DFT results

Within DFT (r2SCAN), FrLiS (Cmcm) is found to have a minimum optical phonon frequency ω_min at the Γ point (imaginary modes negative) of -42.78 cm⁻¹, an average high-frequency dielectric constant of 3.184 and a mean long-wavelength refractive index of 1.784.

orthorhombic Ba2Zn2SiPb (Amm2) was studied in SG4, where its DOS within ~0.4 eV of E_F equals 0.428 states/eV per atom.

triclinic AgBi3Se6 (P-1) was studied in MACE-MPA-0 (machine-learned potential) (remark: without LO-TO splitting), where its highest Γ-point phonon frequency equals 193 cm⁻¹.

Within MACE-MPA-0 (machine-learned potential), trigonal Ta2Si3C5 (P3m1) is found to have a bulk modulus of 178 GPa.

monoclinic PbSiGe2 (C2/m) (+3% axial strain in the [010] direction) was studied in DFT (r2SCAN), where its DOS within ~0.2 eV of E_F equals 0.051 states/eV per atom, its strain-induced change in total energy equals 6.291 meV atom⁻¹ and its σ (uniaxial, tension positive) equals 2.558 GPa.

Within MN15, chalcopyrite GaAlN2 is found to have a calculated VBM–CBM gap of 5.97 eV.

Within WC, rhombohedral copper trifluoride (CuF3) (R-3c) (-1.2% biaxial strain parallel to (10-10)) is found to have a strain-induced change in total energy of 1.102 meV atom⁻¹ and a mean biaxial stress (tension positive) of -1.288 GPa.

Within r²SCAN+rVV10, Ti3Nb3Ir2 (R32) is found to have a calculated VBM–CBM gap of 0.00 eV.

orthorhombic Mo2Sn3Si (Fmm2) was studied in DFT-PBEsol, where its bulk modulus equals 141 GPa.

Within hybrid DFT (HSE06), Co3NiFe4 (Im-3m) is found to have a volume per atom of 12.0 Å3/atom.

tetragonal TiHf2CN2 (I4mm) was studied in DFT-PBEsol, where its ΔE_f equals -1.59 eV per atom.

Li4CaN2 (I41/amd) was studied in DFT-PBEsol, where its static dielectric constant ε_0 equals 13.5.

Within DFT (r2SCAN), tetragonal In3BP4 (P-4m2) is found to have a volume per atom of 21.8 Å3/atom.

half-Heusler MgPdSb (F-43m) was studied in r²SCAN-L, where its DOS within ~0.2 eV of E_F equals 0.426 states/eV per atom and its average Fermi velocity equals 7.874 10⁵ m/s.

orthorhombic vanadium(IV) oxide (VO2) (Pnnm) (lattice fixed to that of MnO2) was studied in DFT (LDA), where its magnetization M equals 0.33 μB/atom.

Within PBEsol+SOC, rhombohedral OsTlCl6 (R-3m) is found to have a maximum local spin moment of 1.606 μB and a maximum absolute site-resolved orbital moment m_orb of 0.057 μB.

cubic Ir7Rh (Fm-3m) was studied in hybrid DFT (HSE06), where its DOS within ~0.2 eV of E_F equals 0.790 states/eV per atom.

rhombohedral Ag3AuSe2 (R32) was studied in DFT (r2SCAN) (remark: without LO-TO splitting), where its highest Γ-point phonon frequency equals 202 cm⁻¹.

Within hybrid DFT (HSE06), orthorhombic Y4SbS3 (Cmmm) is found to have a Θ_D (elastic) of 369.0 K.

BaSnO3 (Cmmm) (on the lattice of BaTiO3) was studied in hybrid DFT (HSE06), where its calculated lowest direct bandgap equals 4.048 eV. In experiments on unstrained BaSnO3 (cubic perovskite, Pm-3m), the smallest direct gap is 3.1 eV (single crystal, optical transmission).

Within PET-OMat-S (machine-learned potential), tetragonal NiCuIn4 (P4/mmm) (lattice fixed to that of NiAgIn4) (remark: without LO-TO splitting) is found to have a highest Γ-point phonon frequency of 147 cm⁻¹.

perovskite-type SmRh3B was studied in PBEsol+U (remark: doubtful: the cells may be in different spin or electronic states, so their differences needn't come from the stated change), where its magnetization M equals 1.00 μB/atom.

Within PET-OMat-S (machine-learned potential), monoclinic Cs2TiF4Cl2 (C2/m) (remark: doubtful: it relaxed to a cell whose proportions differ from the given one's by over 8%; without LO-TO splitting) is found to have a highest Γ-point phonon frequency of 566 cm⁻¹.

rhombohedral tetraaluminium tricarbide (R-3m) was studied in DFT (r2SCAN), where its length of lattice vector a equals 3.337 Å, its lattice constant c equals 24.95 Å, its density ρ equals 2.980 g/cm3 and its mean nearest-neighbor separation equals 1.963 Å. Experimentally, it has a = 3.338, c = 24.989 Å (X-ray diffraction) and a density of 2.95 g/cm³ (hexagonal, 298 K).

Cu2SnS3 (Cc) was studied in PET-MAD-S 1.6 (machine-learned potential), where its volume per atom equals 20.0 Å3/atom. As measured, it has a volume of 20.11 Å³/atom (diffraction).

Within DFT (r2SCAN), trigonal Zr3Hf2AlC2 (P3m1) is found to have a DOS within ~0.2 eV of E_F of 0.383 states/eV per atom.

Within HSEsol, PdP2 (C2/c) (on the lattice of NiP2) is found to have a calculated lowest direct bandgap of 1.238 eV.

Within PET-OMat-S (machine-learned potential), ZrRhPtIn (I-4m2) is found to have a bulk modulus of 161 GPa.

Within PET-OMAD-S (machine-learned potential), monoclinic AgAu2TeSe3I (Cm) (-1.5% axial strain in the [001] direction) is found to have a minimum optical phonon frequency ω_min at the Γ point (imaginary modes negative) of 13.36 cm⁻¹.

Lu3Si2N3O4 (I-4m2) was studied in MACE-MPA-0 (machine-learned potential), where its volume per atom equals 10.3 Å3/atom.

Sc2PN (P4/mmm) (at 4.5 GPa) was studied in DFT (r2SCAN), where its length of lattice vector a equals 3.458 Å, its lattice constant c equals 4.937 Å, its density ρ equals 3.795 g/cm3, its mean nearest-neighbor separation equals 2.445 Å, its shortest bond length from N to its first coordination sphere equals 2.445 Å and its longest N–neighbour distance in the first coordination sphere equals 2.468 Å.

rhombohedral Sn2ScSbS5 (R3m) was studied in hybrid DFT (HSE06), where its calculated VBM–CBM gap equals 0.18 eV.